Ac3GeS2 (space group I4/mmm) was studied in r²SCAN, where its formation energy per atom equals -1.87 eV per atom. Zr3Ni2CuSn3 (space group Imm2) was studied in r2SCAN+rVV10, where its formation energy per atom equals -0.64 eV per atom. LiCa2CeSeS3 (space group #63) was studied in r²SCAN, where its formation energy per atom equals -2.19 eV per atom. Mg24Zn7RuO32 (space group #221) was studied in r²SCAN, where its formation energy per atom equals -2.57 eV per atom. Within r2SCAN+rVV10, NbOBr3 (space group #113) is found to have a formation energy per atom of -1.57 eV per atom. In experiments on NbOBr3 (phase not stated), the formation enthalpy is -179.3 kcal/mol, or -1.555 eV/atom (298 K). Na7CuMo4O16 (space group P2/m) was studied in r²SCAN, where its formation energy per atom equals -2.12 eV per atom. Hf11Au6N6 (space group #59) was studied in r²SCAN, where its formation energy per atom equals -1.26 eV per atom. Mo2CoAl3 (space group #194) was studied in r²SCAN, where its formation energy per atom equals -0.30 eV per atom. Within HSE06+D3, Cd6(OH)S5Cl (space group #11) is found to have a formation energy per atom of -0.85 eV per atom. Within r2SCAN+rVV10, Bi3SbS6 (space group P21/m) is found to have a formation energy per atom of -0.40 eV per atom. Within r2SCAN+rVV10, Ca9Sn7Se16 (space group #223) is found to have a formation energy per atom of -1.49 eV per atom. MoO2(TeO3) (space group #11) was studied in r2SCAN+rVV10, where its formation energy per atom equals -1.63 eV per atom. Within r²SCAN, CdMnHf2O7 (space group #63) is found to have a formation energy per atom of -2.86 eV per atom. Within r²SCAN, Pr3AsO6 (space group P21) is found to have a formation energy per atom of -3.05 eV per atom. Within r2SCAN+D4, nevskite (BiSe) is found to have a formation energy per atom of -0.36 eV per atom. Experimentally, BiSe (P-3m1) has a formation enthalpy of -46.1 kJ/mol, or -0.2389 eV/atom (298.15 K). K2PbSnBr2Cl4 (space group #1) was studied in r2SCAN+rVV10, where its formation energy per atom equals -1.59 eV per atom. Within r²SCAN, Ga5Ti6O16 (space group R-3m) is found to have a formation energy per atom of -2.64 eV per atom. Within r²SCAN, Y3Bi2O (space group #129) is found to have a formation energy per atom of -1.80 eV per atom. NiPd (space group #166) was studied in r²SCAN, where its formation energy per atom equals 0.05 eV per atom. Within r²SCAN, Co3SbTe3Se2 (space group #4) is found to have a formation energy per atom of -0.21 eV per atom. NaHg2InS4 (space group #82) was studied in r2SCAN+rVV10, where its formation energy per atom equals -0.60 eV per atom. low-temperature clinopyroxene LiCrSi2O6 was studied in r2SCAN+U, where its formation energy per atom equals -2.85 eV per atom. Within HSEsol, Li2CaMgGa2N4 (space group Pc) is found to have a formation energy per atom of -0.73 eV per atom. Within r2SCAN+rVV10, K2In(HF2)Se2 (space group #20) is found to have a formation energy per atom of -1.77 eV per atom. Within r²SCAN, BaSc8Sn2Te8 (space group #63) is found to have a formation energy per atom of -1.30 eV per atom. Zr3Si3TeSe2 (space group #59) was studied in r2SCAN+rVV10, where its formation energy per atom equals -1.11 eV per atom. RbTi2W5Bi (space group #129) was studied in r2SCAN+rVV10, where its formation energy per atom equals -0.09 eV per atom. Within r²SCAN, Tl2Sc4N3 (space group #164) is found to have a formation energy per atom of -1.47 eV per atom. Within r²SCAN, OsBe4Ge (space group #216) is found to have a formation energy per atom of -0.17 eV per atom. Within r²SCAN, YAl2 (space group #141) is found to have a formation energy per atom of -0.46 eV per atom. As measured, YAl2 (Fd-3m) has a formation enthalpy of -160 kJ/mol (give or take 0.026, at 298 K, by high-temperature Calvet calorimetry). Within r²SCAN, Eu3GaO (space group #63) is found to have a formation energy per atom of -1.41 eV per atom. Hg3Zn3Se4S2 (space group #122) was studied in r²SCAN, where its formation energy per atom equals -0.56 eV per atom.